Relaxed structures from a DFT study of W on Pb's site in PbZrO3 (Pbam)

They can include metastable forms and reference structures, such as a clean host or a free molecule. Learned potentials proposed many of the starting structures, and made any amorphous part.

A periodic cell (O48Pb15WZr16, charge +3, atomic moments summing to 0.9 μB), relaxed in r2SCAN:
80
Lattice="-5.9157 0 8.2202 5.9157 0 8.2202 0 11.8259 0" pbc="T T T"
O -0.091 8.969 1.876
O 0.347 2.561 1.995
Zr -1.422 7.365 2.025
Zr 1.458 10.299 2.104
O -0.099 5.759 2.311
O -0.049 0.04 2.533
W 0.877 1.46 3.623
O -1.188 1.957 4.048
Pb -1.737 4.532 4.011
O 1.472 3.401 4.123
O -1.66 7.741 4.098
O 1.361 9.955 4.13
Pb 1.733 7.337 4.206
Pb -1.266 10.138 4.182
O 0.645 0.6 5.23
O 2.974 5.806 5.728
O -2.921 5.887 5.849
O 0.071 5.921 5.869
O -2.613 11.652 5.974
Zr 4.381 1.481 6.141
Zr -1.501 1.596 6.128
Zr 1.455 4.331 6.106
Zr 1.645 10.338 6.122
Zr -1.378 7.343 6.173
Zr -4.272 10.437 6.173
O 3.268 11.569 6.162
O -2.891 2.957 6.33
O -3.184 8.668 6.333
O -0.285 9.158 6.259
O 2.743 8.698 6.417
O 3.04 2.961 6.512
O -0.007 2.981 6.654
Pb -4.695 1.512 8.074
Pb 4.141 4.396 8.14
Pb 4.676 10.344 8.08
O 1.112 10.717 8.121
O -1.29 1.097 8.208
O 4.761 1.177 8.243
Pb -1.656 4.407 8.19
O 1.732 4.747 8.181
O 4.167 7.031 8.208
O -1.767 7.067 8.214
Pb -4.147 7.502 8.162
Pb -1.24 10.322 8.249
Pb 1.194 1.562 8.269
O -4.245 4.659 8.264
Pb 1.749 7.437 8.3
O -4.593 10.703 8.255
O -0.058 8.846 10.004
O 2.86 8.827 9.965
O -3.046 8.865 10.025
O 0.2 2.75 10.091
O 3.159 3.146 10.054
O -2.617 3.251 10.079
Zr 4.247 1.451 10.206
Zr 1.417 4.485 10.248
Zr 1.479 10.344 10.242
O 2.809 0.088 10.343
Zr -1.573 1.484 10.293
Zr -4.439 4.42 10.269
Zr -1.452 7.423 10.296
O -0.198 5.753 10.401
O -0.216 11.686 10.51
O 2.868 5.99 10.581
O -3.085 5.907 10.77
O -3.466 0.595 10.918
Pb -1.582 4.475 12.166
Pb 1.151 1.597 12.279
O -1.221 1.792 12.34
O 1.523 4.102 12.311
O -1.619 7.755 12.336
O 1.383 10.064 12.319
Pb 1.778 7.442 12.446
Pb -1.102 10.315 12.479
O 0.181 0.093 14.154
O 0.06 5.982 14.225
Zr 1.421 4.46 14.374
Zr -1.422 7.354 14.367
O 0.102 2.888 14.614
O -0.199 9.05 14.563

A periodic cell (O48Pb15WZr16, charge +1, atomic moments summing to 0.9 μB), relaxed in r2SCAN:
80
Lattice="-5.9157 0 8.2202 5.9157 0 8.2202 0 11.8259 0" pbc="T T T"
O 0.052 3.014 1.477
Zr -1.404 7.42 2.033
O -0.27 9.137 1.955
Zr -1.462 1.54 2.068
O 0.029 5.936 2.275
O 0.4 0.446 2.671
O 1.378 3.489 4.016
Pb -1.804 4.58 4.074
Pb 1.742 7.398 4.107
O -1.689 7.751 4.104
O 1.352 9.973 4.098
O -1.647 1.489 4.168
W 0.438 1.801 4.186
Pb -1.206 10.27 4.174
O 0.167 0.247 5.568
O 2.942 5.782 5.654
O -2.902 5.849 5.774
O 0.019 5.898 5.896
Zr 4.376 1.452 6.149
Zr 1.542 10.406 6.107
O 3.125 11.671 6.089
Zr -1.611 1.436 6.245
O 0.118 2.779 6.203
Zr 1.455 4.399 6.165
Zr -1.41 7.379 6.17
Zr -4.4 10.353 6.206
O -0.285 9.111 6.261
O -2.791 11.591 6.268
O -3.215 8.629 6.376
O 2.678 8.676 6.365
O -2.879 3.005 6.46
O 3.076 2.996 6.501
Pb -4.718 1.535 8.149
O 4.779 1.015 8.223
O -1.096 1.087 8.233
Pb 1.265 1.506 8.249
Pb 4.258 4.32 8.204
Pb -1.749 4.395 8.185
O 1.616 4.745 8.165
O -4.123 4.872 8.207
O -1.779 7.045 8.223
O 4.132 7.093 8.202
Pb -4.198 7.492 8.218
Pb 1.741 7.484 8.234
Pb 4.595 10.385 8.207
O 1.149 10.674 8.173
Pb -1.292 10.367 8.288
O -4.806 10.628 8.276
O -2.809 3.048 9.927
O 0.174 2.825 10.047
O 3.111 3.053 9.997
O -3.183 8.718 10.049
O 2.734 8.68 10.029
O -0.175 8.992 10.143
Zr -4.473 4.43 10.206
Zr 1.426 4.451 10.248
Zr 1.589 10.398 10.248
Zr -1.536 1.48 10.292
Zr -1.442 7.41 10.284
Zr -4.35 10.419 10.325
O -2.723 11.646 10.306
O 3.138 11.705 10.252
O -0.076 5.859 10.487
O 0.126 0.054 10.616
O 2.981 5.883 10.618
O -2.964 5.823 10.746
Pb 1.185 1.473 12.277
O -1.287 1.779 12.33
O 1.566 4.081 12.32
Pb -1.543 4.577 12.271
Pb 1.787 7.5 12.335
O -1.683 7.75 12.322
O 1.462 10.053 12.329
Pb -1.107 10.334 12.297
O 0.135 0.078 14.046
O -0.043 5.909 14.172
Zr 1.414 4.461 14.354
Zr -1.456 7.408 14.366
O -0.215 9 14.505
O 0.094 2.91 14.7

A periodic cell (O48Pb15WZr16), relaxed in r2SCAN with forces of up to 0.20 eV/Å left:
80
Lattice="-5.9157 0 8.2202 5.9157 0 8.2202 0 11.8259 0" pbc="T T T"
O -0.194 9.046 1.923
O 0.294 2.687 1.995
Zr -1.411 7.405 2.074
O -0.102 5.77 2.294
O 0.174 0.226 2.716
O -1.751 1.284 4.11
W 0.317 1.965 4.098
O 1.443 3.635 4.104
Pb -1.569 4.38 4.095
Pb 1.775 7.451 4.116
O -1.759 7.668 4.107
O 1.532 9.956 4.108
Pb -1.216 10.572 4.118
O 0.178 0.231 5.5
O 2.877 5.884 5.704
O -0.088 5.787 5.921
O -3.161 6.091 6.007
Zr 1.492 4.421 6.15
Zr -1.41 7.402 6.14
Zr 1.557 10.415 6.106
Zr -1.545 1.507 6.177
Zr 4.412 1.493 6.16
O 0.269 2.699 6.205
Zr -4.37 10.37 6.195
O 3.113 11.736 6.181
O -2.735 3.152 6.284
O -0.206 9.058 6.285
O -2.829 11.692 6.294
O 3.206 3.114 6.434
O 2.773 8.749 6.438
O -3.081 8.787 6.524
Pb -4.152 7.446 8.112
O -1.075 1.14 8.202
O 4.84 1.133 8.236
Pb -4.649 1.468 8.231
Pb 1.272 1.465 8.198
Pb -1.705 4.455 8.226
Pb 4.215 4.451 8.191
O 1.709 4.661 8.174
O -1.745 7 8.224
O 4.171 7 8.212
Pb -1.322 10.355 8.208
Pb 4.597 10.353 8.223
O 1.103 10.74 8.164
O -4.197 4.67 8.261
Pb 1.762 7.445 8.331
O -4.81 10.737 8.267
O 2.848 8.802 9.902
O -2.691 3.132 10.007
O -3.132 8.756 9.994
O 0.254 2.764 10.053
O -0.095 8.905 10.078
O 3.049 11.73 10.143
O 3.201 3.171 10.159
Zr 1.543 10.369 10.241
Zr -1.511 1.489 10.273
Zr 4.376 1.51 10.262
Zr -4.42 4.426 10.282
Zr 1.431 4.463 10.276
Zr -1.46 7.424 10.274
Zr -4.362 10.412 10.329
O -2.818 11.747 10.25
O -0.19 5.772 10.418
O 2.742 6.103 10.428
O -3.045 5.893 10.738
O 0.053 11.82 10.663
Pb 1.157 1.53 12.305
O -1.267 1.805 12.327
O 1.382 4.188 12.327
Pb -1.516 4.542 12.317
Pb 1.793 7.358 12.336
O -1.682 7.739 12.329
O 1.477 10.034 12.328
Pb -1.106 10.422 12.336
O 0.066 0.004 13.996
O -0.175 5.789 14.237
Zr 1.43 4.458 14.373
Zr -1.461 7.42 14.384
O 0.228 2.788 14.627
O -0.111 8.921 14.573

A periodic cell (O48Pb15WZr16, charge +1, atomic moments summing to 0.9 μB), relaxed in r2SCAN with forces of up to 0.10 eV/Å left:
80
Lattice="-5.9157 0 8.2202 5.9157 0 8.2202 0 11.8259 0" pbc="T T T"
O -0.03 8.809 1.725
Zr -1.402 7.366 2.051
O -0.298 11.53 2.127
O 0.31 2.662 2.235
O -0.136 5.713 2.281
O -1.244 1.392 4.106
W 0.457 2.478 4.104
O 1.794 3.937 4.106
Pb -1.61 4.578 4.106
Pb 1.842 7.546 4.106
O -1.667 7.676 4.106
O 1.23 10.095 4.106
Pb -1.142 10.432 4.108
O 2.855 6.01 5.779
O -0.134 5.716 5.929
O 0.307 2.667 5.974
O -3.164 6.099 5.964
O 2.905 0.07 6.076
Zr 4.333 1.5 6.142
O -0.295 11.533 6.087
O -3.195 0.184 6.192
Zr -1.615 1.38 6.235
Zr 1.572 4.553 6.195
Zr -1.402 7.366 6.162
Zr 1.544 10.41 6.166
O -2.682 3.151 6.281
O 2.846 8.81 6.35
O 3.249 3.216 6.411
O -0.031 8.811 6.484
O -2.963 8.911 6.477
Pb -4.637 1.398 8.069
Pb -4.145 7.512 8.136
Pb -1.207 10.267 8.053
O -1.169 1.35 8.218
O 4.747 1.349 8.215
Pb -1.653 4.399 8.187
Pb 4.262 4.404 8.245
O -4.198 4.672 8.233
O 1.721 4.675 8.198
O -1.737 7.004 8.224
O 4.177 7.005 8.209
O -4.706 10.72 8.204
O 1.211 10.717 8.227
Pb 1.772 7.51 8.297
Pb 1.279 1.393 8.361
Pb 4.711 10.268 8.378
O -2.67 3.213 10.018
O -0.002 8.841 9.979
O 2.951 8.908 9.96
O 0.286 2.714 10.123
O -3.07 8.811 10.083
O 2.719 0.185 10.236
Zr 4.3 1.38 10.197
O 3.233 3.151 10.153
Zr -4.343 4.554 10.237
Zr -1.583 1.5 10.29
Zr 1.437 4.444 10.284
Zr -1.407 7.403 10.262
Zr 1.48 10.325 10.289
Zr -4.373 10.41 10.266
O -3.008 0.066 10.36
O -0.173 5.747 10.387
O 2.753 6.098 10.468
O -0.111 11.751 10.631
O -3.06 6.011 10.652
Pb 1.122 1.571 12.325
O -1.297 1.869 12.326
O 1.419 4.191 12.326
Pb -1.546 4.465 12.331
Pb 1.795 7.324 12.325
O -1.6 7.728 12.326
O 1.358 10.007 12.326
Pb -1.236 10.474 12.322
O -0.113 11.749 14.021
O -0.177 5.744 14.266
Zr 1.438 4.446 14.368
Zr -1.407 7.404 14.389
Zr 1.48 10.326 14.363
O 0.287 2.714 14.529
O 0.001 8.836 14.676

A periodic cell (O48Pb15WZr16, charge +1, atomic moments summing to 2.6 μB), relaxed in r2SCAN:
80
Lattice="-5.9157 0 8.2202 5.9157 0 8.2202 0 11.8259 0" pbc="T T T"
O -0.039 8.833 1.689
Zr -1.398 7.38 2.037
O 0.299 2.698 2.119
O -0.069 5.79 2.211
O -0.259 11.558 2.177
O -1.282 1.505 4.106
W 0.46 2.491 4.105
O 1.751 3.986 4.105
Pb -1.821 4.618 4.106
Pb 1.816 7.477 4.106
O -1.595 7.704 4.106
O 1.237 10.052 4.106
Pb -1.161 10.434 4.106
O -3.003 5.936 5.767
O 2.886 5.971 5.763
O -0.066 5.793 5.999
O -0.26 11.557 6.037
O -3.143 0.135 6.138
O 2.904 0.069 6.08
Zr 4.341 1.5 6.136
O 0.297 2.702 6.09
Zr 1.534 10.421 6.146
Zr -1.591 1.391 6.245
Zr 1.532 4.532 6.235
Zr -1.398 7.38 6.175
O -2.716 3.111 6.357
O 3.238 3.202 6.42
O -3.043 8.818 6.421
O 2.812 8.79 6.389
O -0.04 8.833 6.526
Pb -4.64 1.429 8.135
Pb -1.677 4.39 8.149
Pb -1.187 10.293 8.108
O -1.151 1.292 8.231
O 4.762 1.292 8.201
O -4.152 4.726 8.198
O 1.765 4.726 8.234
O -1.77 6.991 8.224
O 4.146 6.992 8.208
Pb -4.185 7.564 8.235
Pb 1.73 7.567 8.198
O -4.712 10.725 8.204
O 1.205 10.725 8.228
Pb 1.276 1.427 8.295
Pb 4.239 4.392 8.282
Pb 4.729 10.291 8.323
O -2.679 3.2 10.01
O -3.104 8.789 10.044
O 2.874 8.818 10.013
O -0.074 8.895 9.963
O 0.269 2.734 10.118
O 3.201 3.112 10.076
Zr 4.325 1.391 10.187
Zr -4.384 4.532 10.197
O 2.773 0.135 10.296
Zr -1.575 1.499 10.296
Zr 1.411 4.428 10.285
Zr -1.41 7.395 10.266
Zr 1.485 10.339 10.284
Zr -4.382 10.421 10.286
O -3.011 0.066 10.352
O -0.088 5.817 10.444
O -0.105 11.752 10.636
O 2.911 5.937 10.666
O -3.031 5.972 10.667
Pb 1.147 1.533 12.324
O -1.314 1.861 12.326
O 1.599 4.075 12.326
Pb -1.668 4.452 12.328
Pb 1.807 7.396 12.327
O -1.621 7.749 12.326
O 1.32 10 12.326
Pb -1.219 10.449 12.326
O -0.106 11.752 14.017
O -0.089 5.818 14.207
Zr 1.411 4.428 14.367
Zr -1.41 7.396 14.387
Zr 1.486 10.339 14.367
O 0.268 2.735 14.534
O -0.074 8.896 14.688

A periodic cell (O96Pb31WZr32, charge +1, atomic moments summing to 0.9 μB), relaxed in r2SCAN:
160
Lattice="0 11.8259 -8.2202 0 -11.8259 -8.2202 -11.8314 0 -8.2202" pbc="T T T"
Zr -10.341 -1.495 -22.576
O -11.82 2.952 -22.592
O -9.071 0.277 -22.238
O -11.644 0.346 -22.081
W -10.32 1.789 -21.851
O -10.202 3.624 -20.656
O -10.577 -1.851 -20.554
O -5.872 0.01 -18.868
O -11.749 5.914 -18.752
O -11.788 -5.854 -18.701
O -8.743 -0.124 -18.617
Zr -10.401 4.321 -18.624
Zr -10.448 -7.39 -18.53
Zr -10.301 -1.391 -18.537
Zr -7.471 1.467 -18.541
O -11.738 -8.935 -18.382
O -9.123 -3.13 -18.311
O -6.159 -2.788 -18.333
O -5.749 2.828 -18.246
O -8.74 3.029 -18.201
O -11.809 2.912 -18.139
Pb -10.122 -4.274 -16.513
Pb -7.16 -1.451 -16.466
O -10.629 -1.26 -16.451
O -4.758 -1.21 -16.461
O -7.099 1.108 -16.464
Pb -4.729 1.526 -16.459
Pb -7.702 4.363 -16.462
O -10.098 4.77 -16.519
O -7.744 7.067 -16.475
Pb -10.115 7.338 -16.474
O -10.088 -7.141 -16.448
O -7.735 -4.797 -16.447
Pb -10.694 1.562 -16.438
O -5.763 2.841 -14.675
O -8.725 3.078 -14.67
O -2.831 3.072 -14.717
O -9.106 -3.133 -14.626
O -3.178 -3.125 -14.637
O -6.133 -2.824 -14.597
O -0.244 -2.677 -14.596
O -11.693 2.849 -14.649
O -9.03 8.863 -14.619
O -8.807 -8.891 -14.499
Zr -4.488 -7.356 -14.411
Zr -10.391 -7.256 -14.433
Zr -7.357 -4.423 -14.396
Zr -10.309 -1.462 -14.394
Zr -4.398 -1.486 -14.4
Zr -7.459 1.466 -14.401
Zr -1.622 1.471 -14.363
Zr -10.43 4.469 -14.432
Zr -4.526 4.455 -14.396
Zr -7.368 7.372 -14.393
O -2.905 -0.086 -14.34
O -11.827 5.964 -14.258
O -5.904 5.95 -14.287
O -11.821 -5.865 -14.162
O -5.938 -5.907 -14.196
O -8.843 -0.039 -14.249
O -8.912 5.94 -14.097
O -8.865 -5.98 -13.952
O -2.942 -5.904 -14.012
O -11.808 0.028 -14.018
O -5.902 0.007 -14.044
O -2.928 5.867 -14.018
Pb -1.807 -7.396 -12.355
Pb -7.591 -7.344 -12.379
Pb -7.101 -1.452 -12.361
Pb -10.723 1.478 -12.357
O -7.254 1.835 -12.357
O -10.206 4.12 -12.374
Pb -1.768 4.452 -12.443
Pb -4.089 7.424 -12.372
O -7.138 -9.981 -12.327
O -4.288 -7.772 -12.345
Pb -10.068 -4.372 -12.299
Pb -4.136 -4.418 -12.342
O -7.582 -4.069 -12.348
O -1.635 -4.036 -12.347
O -10.503 -1.832 -12.327
O -4.574 -1.823 -12.342
Pb -4.732 1.47 -12.338
O -1.767 1.812 -12.326
O -4.308 4.059 -12.341
Pb -7.76 4.391 -12.327
Pb -10.074 7.353 -12.25
O -7.545 7.712 -12.34
O -4.605 9.965 -12.34
Pb -4.714 -10.372 -12.233
Pb -1.17 -1.572 -12.204
Pb -7.066 10.306 -12.235
O -8.867 -6.023 -10.756
O -2.93 -5.956 -10.68
O -5.912 0.017 -10.65
O -11.827 -0.002 -10.648
O -2.909 5.84 -10.63
O -8.875 5.9 -10.628
O -5.924 -5.908 -10.484
O -8.839 -0.069 -10.474
O -0.087 -0.07 -10.459
Zr -1.497 1.466 -10.362
Zr -1.535 -10.363 -10.262
Zr -4.506 -7.379 -10.296
Zr -7.371 -4.466 -10.311
Zr -1.447 -4.46 -10.273
Zr -10.313 -1.482 -10.289
Zr -4.398 -1.48 -10.289
O -3.003 0.001 -10.292
Zr -7.456 1.442 -10.292
Zr -4.471 4.44 -10.289
O -5.983 5.845 -10.334
Zr -1.393 7.328 -10.297
Zr -7.35 7.376 -10.293
Zr -4.369 10.336 -10.278
O -8.662 3.134 -10.151
O -9.143 -3.176 -10.088
O -3.178 -3.122 -10.085
O -6.154 -2.827 -10.057
O -0.232 -2.815 -10.127
O -3.154 8.692 -10.074
O -2.832 -8.78 -10.003
O -5.755 2.818 -10.016
O -0.19 8.994 -10.015
O -2.906 2.971 -9.845
Pb -10.522 1.413 -8.367
Pb -4.545 1.532 -8.397
Pb -7.618 4.458 -8.407
Pb -1.226 -1.416 -8.327
Pb -1.728 4.317 -8.26
Pb -1.27 10.286 -8.29
O -1.112 -10.649 -8.202
Pb -1.793 -7.468 -8.25
O -4.151 -7.007 -8.241
O -1.781 -4.757 -8.225
Pb -4.223 -4.391 -8.215
Pb -7.128 -1.572 -8.241
O -4.759 -1.195 -8.23
O -10.641 -1.049 -8.189
O -7.22 1.119 -8.235
O -1.229 1.107 -8.187
O -4.177 4.835 -8.216
O -1.752 7.106 -8.235
Pb -4.161 7.424 -8.243
O -6.106 -2.858 -6.453
O -5.782 2.887 -6.471
O -3.212 -3.165 -6.351
O -2.816 3.071 -6.447
O -0.234 -2.775 -6.339
Zr -1.429 -4.41 -6.189
Zr -4.409 -1.488 -6.181
Zr -1.584 1.45 -6.168
Zr -7.264 1.493 -6.206
Zr -1.44 7.397 -6.177
O -2.954 -0.061 -6.014
O -5.96 -0.052 -5.81
Pb -1.178 -1.476 -4.169
O -1.657 -4.082 -4.11
O -1.375 1.804 -4.112
O -2.948 -0.026 -2.186

A periodic cell (O96Pb31WZr32, charge +1, atomic moments summing to 0.9 μB), relaxed in r2SCAN:
160
Lattice="0 11.8259 -8.2202 0 -11.8259 -8.2202 -11.8314 0 -8.2202" pbc="T T T"
Zr -10.321 -1.44 -22.573
O -8.884 -0.025 -22.546
O -11.528 2.66 -22.421
O -10.621 -1.806 -20.55
W -11.376 2.47 -20.55
O -10.017 3.916 -20.549
O -5.965 -0.051 -18.885
O -11.53 2.66 -18.678
O -8.885 -0.026 -18.555
Zr -10.412 -7.415 -18.512
Zr -10.321 -1.44 -18.527
Zr -7.496 1.458 -18.514
Zr -10.277 4.519 -18.422
O -6.063 -2.884 -18.258
O -5.718 2.768 -18.268
O -9.041 -3.068 -18.249
O -8.63 3.134 -18.193
O -10.152 -7.13 -16.451
Pb -10.125 -4.309 -16.526
Pb -7.155 -1.533 -16.511
O -7.095 1.108 -16.454
Pb -4.725 1.474 -16.481
O -7.695 -4.807 -16.439
O -10.606 -1.148 -16.422
O -4.77 -1.133 -16.449
Pb -7.536 4.365 -16.366
O -10.153 4.697 -16.428
O -7.695 7.02 -16.441
Pb -10.125 7.518 -16.353
Pb -10.495 1.367 -16.274
O -8.627 -8.689 -14.684
O -3.042 -3.022 -14.695
O -5.713 2.752 -14.655
O -9.012 -3.07 -14.607
O -6.059 -2.894 -14.648
O -8.643 3.11 -14.647
O -9.039 8.759 -14.632
Zr -10.276 -7.307 -14.457
Zr -1.629 1.333 -14.457
O -11.538 2.679 -14.501
O -2.689 3.106 -14.482
Zr -7.495 -10.367 -14.366
Zr -4.497 -7.415 -14.385
Zr -7.33 -4.458 -14.408
Zr -10.31 -1.502 -14.382
Zr -4.422 -1.548 -14.406
O -9.027 0.126 -14.364
Zr -7.44 1.446 -14.391
Zr -10.412 4.411 -14.368
Zr -4.476 4.403 -14.354
Zr -7.341 7.348 -14.389
O -0.264 -0.295 -14.297
O -3.147 0.072 -14.263
O -6.015 5.79 -14.305
O -5.989 -6.007 -14.233
O -3.117 6.023 -14.147
O -8.934 -5.892 -13.996
O -3.05 -5.864 -14.01
O -6.018 -0.084 -13.991
O -8.951 5.928 -14.023
Pb -4.762 -10.393 -12.33
O -7.24 -9.969 -12.33
O -4.341 -7.753 -12.33
Pb -1.8 -7.47 -12.33
Pb -7.551 -7.437 -12.33
Pb -4.149 -4.54 -12.328
Pb -9.993 -4.367 -12.329
O -7.543 -4.129 -12.33
O -1.62 -4.08 -12.33
O -4.623 -1.862 -12.33
O -10.52 -1.824 -12.33
Pb -7.06 -1.504 -12.33
Pb -1.201 -1.39 -12.33
Pb -4.779 1.425 -12.329
O -1.247 1.391 -12.33
Pb -10.658 1.529 -12.33
O -7.283 1.824 -12.33
O -10.16 4.012 -12.33
O -4.493 4.087 -12.33
Pb -7.665 4.419 -12.331
Pb -1.639 4.543 -12.331
Pb -10.029 7.348 -12.329
Pb -4.116 7.343 -12.329
O -7.555 7.674 -12.33
O -4.569 9.968 -12.33
Pb -7.045 10.333 -12.329
O -8.932 -5.894 -10.663
O -6.018 -0.084 -10.669
O -3.048 -5.865 -10.649
O -8.951 5.927 -10.637
O -0.094 -6.051 -10.462
O -0.103 5.734 -10.515
O -3.116 6.021 -10.514
O -5.988 -6.005 -10.427
O -0.265 -0.296 -10.363
O -3.148 0.071 -10.398
O -6.014 5.791 -10.355
Zr -1.543 -10.387 -10.287
Zr -4.498 -7.415 -10.275
Zr -7.331 -4.458 -10.251
Zr -1.426 -4.494 -10.296
Zr -10.311 -1.502 -10.278
Zr -4.422 -1.549 -10.254
O -9.028 0.126 -10.295
Zr -7.44 1.446 -10.269
Zr -4.476 4.402 -10.306
Zr -7.341 7.348 -10.27
Zr -1.41 7.341 -10.269
Zr -4.371 10.336 -10.272
Zr -1.63 1.332 -10.202
O -11.539 2.679 -10.161
O -2.69 3.104 -10.177
O -2.708 -8.687 -10.129
O -9.015 -3.072 -10.054
O -3.044 -3.024 -9.966
O -6.061 -2.892 -10.013
O -5.713 2.751 -10.006
O -8.644 3.108 -10.012
O -3.064 8.78 -9.992
O -0.098 8.871 -9.982
O -0.061 -3.028 -9.882
Pb -10.494 1.367 -8.387
Pb -1.18 -1.613 -8.304
Pb -7.536 4.365 -8.295
Pb -4.119 7.364 -8.302
O -1.179 -10.497 -8.22
Pb -1.747 -7.482 -8.222
O -4.11 -7.172 -8.226
O -1.752 -4.886 -8.22
O -10.606 -1.148 -8.237
O -4.77 -1.133 -8.211
O -7.094 1.108 -8.206
O -1.179 1.328 -8.219
Pb -4.724 1.473 -8.18
Pb -1.747 4.344 -8.219
O -4.11 4.654 -8.214
O -1.752 6.94 -8.22
Pb -4.119 -4.461 -8.137
Pb -7.155 -1.533 -8.148
Pb -1.18 10.213 -8.134
O -0.061 8.798 -6.556
O -0.095 -2.957 -6.458
O -3.062 -3.044 -6.449
O -6.061 -2.885 -6.401
O -5.714 2.766 -6.391
O -2.706 3.141 -6.31
Zr -1.409 -4.484 -6.171
Zr -4.37 -1.489 -6.167
Zr -1.543 1.439 -6.153
Zr -1.426 7.332 -6.143
O -3.03 0.052 -6.004
O -0.095 5.774 -5.976
O -0.104 -6.093 -5.925
O -5.965 -0.052 -5.775
O -0.106 -0.115 -5.845
O -1.665 -4.153 -4.11
Pb -1.185 -1.439 -4.109
O -1.324 1.791 -4.11
O -0.106 -0.115 -2.375
O -3.03 0.051 -2.215

A periodic cell (O48Pb15WZr16, charge +3, atomic moments summing to 0.9 μB), relaxed in r2SCAN with forces of up to 0.16 eV/Å left:
80
Lattice="-5.9157 0 8.2202 5.9157 0 8.2202 0 11.8259 0" pbc="T T T"
Zr -1.395 7.375 2.027
O -0.286 9.149 1.957
O 0.091 5.967 2.283
O 0.013 2.957 2.363
O 0.352 0.496 2.705
O -1.478 1.724 4.106
W 0.521 1.942 4.105
O 1.795 3.328 4.106
Pb -1.805 4.538 4.106
Pb 1.7 7.432 4.107
O -1.65 7.751 4.106
O 1.336 9.991 4.105
Pb -1.177 10.152 4.109
O 0.349 0.493 5.506
O 2.972 5.791 5.658
O 0.013 2.956 5.849
O -2.918 5.887 5.839
O 0.092 5.968 5.925
Zr 4.356 1.478 6.142
Zr 1.556 10.43 6.111
O 3.186 11.641 6.136
Zr -1.6 1.436 6.229
Zr 1.488 4.431 6.185
Zr -1.396 7.375 6.184
Zr -4.4 10.328 6.171
O -2.833 11.69 6.163
O -0.287 9.151 6.255
O -3.185 8.688 6.382
O 2.689 8.718 6.372
O -2.882 2.989 6.459
O 3.086 3.025 6.559
Pb -4.68 1.382 7.973
O -1.119 1.197 8.182
Pb -1.763 4.318 8.2
Pb 4.156 4.32 8.225
O 1.699 4.784 8.172
O -1.778 7.092 8.241
O 4.136 7.094 8.191
Pb -4.185 7.485 8.208
Pb 1.733 7.488 8.222
Pb 4.606 10.296 8.159
O 1.131 10.658 8.165
O 4.798 1.192 8.252
O -4.213 4.786 8.26
Pb -1.309 10.298 8.272
O -4.784 10.659 8.266
Pb 1.235 1.382 8.458
O -2.826 3.029 9.877
O 0.085 2.929 10.047
O 3.037 2.992 9.97
O -3.226 8.718 10.059
O 2.732 8.689 10.051
O -0.252 9.048 10.127
Zr 4.316 1.438 10.202
Zr -4.427 4.431 10.246
Zr -1.56 1.477 10.291
Zr 1.4 4.464 10.273
Zr -1.464 7.385 10.295
Zr 1.517 10.329 10.259
Zr -4.36 10.427 10.319
O -2.729 11.64 10.298
O 3.075 11.697 10.268
O 0.199 0.183 10.454
O -0.03 5.937 10.518
O 2.995 5.89 10.596
O -2.946 5.794 10.777
Pb 1.151 1.468 12.321
O -1.286 1.73 12.327
O 1.599 4.114 12.327
Pb -1.523 4.52 12.325
Pb 1.8 7.398 12.325
O -1.692 7.832 12.327
O 1.334 10.109 12.326
Pb -1.2 10.255 12.316
O -0.027 5.94 14.136
O 0.208 0.192 14.203
Zr 1.399 4.463 14.378
Zr -1.463 7.387 14.357
O -0.25 9.049 14.53
O 0.076 2.937 14.614
